First-principles data

Q: What does PET-MAD-S 1.6 (machine-learned potential) give for zinc-blende SiGe [F-43m, cubic] (+1.6% isotropic strain within the (110) plane)?
A: The lowest optical phonon frequency at Γ (imaginary shown as negative) is 396.4 cm^-1.

Q: What does GGA-PBEsol give for cubic Heusler Ni2MnGa?
A: The D(E) averaged from about 0.2 eV below to about 0.2 eV above EF is 0.678 states/eV per atom, the mean Fermi velocity ⟨vF⟩ is 4.209 10⁵ m/s, the near-EF spin polarization is -31.28 % and the largest on-site spin moment is 3.183 μB.
When it is measured, the ordered moment is 3.05 μB (for Mn, 220 K, powder neutron diffraction).

Q: What does GGA-PBEsol give for CuMnSb [I-4m2, tetragonal] (+1.5% isotropic strain within the (110) plane)?
A: The magnetic moment per atom is 0.00 μB per atom.

Q: What does PBE+U give for Ta3SbO10 [P4mm, tetragonal]?
A: The CBM effective mass is 0.88 m₀.

Q: What does rVV10 give for MnTe [Cmcm, orthorhombic]?
A: The D(E) averaged from about 0.4 eV below to about 0.4 eV above EF is 0.699 states/eV per atom and the largest on-site spin moment is 3.571 μB.
Experimentally, MnTe (NiAs type, P63/mmc) has an ordered moment of 5 μB (for Mn).

Q: What does HSE06@PBE give for scheelite-type SrMoO4 (ε = +3% along [001], all other strain components zero)?
A: The computed bandgap is 5.55 eV.

Task: estimate the HSE06@PBE result for MgZnO2 [Cm, monoclinic].
Answer: computed direct band gap 3.646 eV
When MgZnO2 (alloy, P63mc) is measured, the band gap is 4.5 eV (film).

Q: What does HSE give for Gd2GaAlO6 [R3, rhombohedral]?
A: The largest on-site spin moment is 6.848 μB.

Task: estimate the r²SCAN result for K3Mn2FeO6 [P-1, triclinic].
Answer: magnetic moment per atom 0.00 μB per atom

Q: What does GGA-PBE give for Sr2TiSnO6 [I4/m, tetragonal] (uniaxial strain ∥ [001]: +1%)?
A: The CBM effective mass is 0.57 m₀.

Q: What does PW91 give for a sheet of ZrSnSe4 (+2% biaxial strain in its plane)?
A: The E_vac − EF is 6.21 eV.

Task: estimate the GGA-PBEsol result for MnFe5 [P-3m1, trigonal] (-0.75% isotropic strain within the (0001) plane) (remark: doubtful).
Answer: strain energy 1.884 meV atom⁻¹

Task: estimate the LDA result for SnGeO2 [Cm].
Answer: CBM effective mass 0.34 m₀

Q: What does GW (G0W0 from PBE) give for cubic AlAs (ε = -3% along [111], all other strain components zero)?
A: The computed bandgap is 1.86 eV.
Measurements on unstrained AlAs (F-43m) find a band gap of 2.16 eV (approximate).

Task: estimate the GGA-PBE result for WMoN2 [P-6m2, hexagonal].
Answer: D(E) averaged from about 0.2 eV below to about 0.2 eV above EF 0.567 states/eV per atom

Q: What does r²SCAN give for HfZrO4 [P-4m2] (+0.8% biaxial strain in the (001) plane)?
A: The V/N is 11.3 Å³ per atom.

Q: What does PET-OMat-S+D3(BJ) (machine-learned potential) give for 1T-HfSe2 [P-3m1, trigonal] (+1% biaxial strain parallel to (0001), zero out-of-plane strain)?
A: The lowest optical phonon frequency at Γ (imaginary shown as negative) is 86.72 cm^-1.

Task: estimate the revTPSS result for InAgTi2O6 [I-42m].
Answer: CBM effective mass 0.37 m₀

Q: What does HSE06@PBE give for ZnSiN2 [R3m, rhombohedral] (-3% biaxial strain parallel to (0001), zero out-of-plane strain)?
A: The computed bandgap is 2.32 eV.

Q: What does PBE+D3(BJ) give for HfSSe [P3m1, trigonal] (+1.5% biaxial strain parallel to (0001), zero out-of-plane strain)?
A: The computed direct band gap is 1.580 eV.

Task: estimate the GGA-PBEsol result for ScAlGaN3 [P3m1, trigonal].
Answer: CBM effective mass 0.46 m₀

Q: What does Stillinger-Weber (force field) give for CdZn2S3 [P3m1, trigonal] (+1.2% isotropic strain within the (0001) plane)?
A: The V/N is 21.6 Å³ per atom.

Task: estimate the PBE+D3(BJ) result for VSSe [P3m1, trigonal] (with the lattice vectors of MoSSe).
Answer: average nearest-neighbor distance ⟨dNN⟩ 2.402 Å and mean bond length between the V site and its 6 nearest neighbours 2.415 Å

Task: estimate the GFN1-xTB (tight binding) result for Sn2SiGe3 [P3m1, trigonal] (+1.5% isotropic strain within the (0001) plane).
Answer: strain energy 3.911 meV atom⁻¹ and mean in-plane stress σ∥ (positive = tensile) 1.534 GPa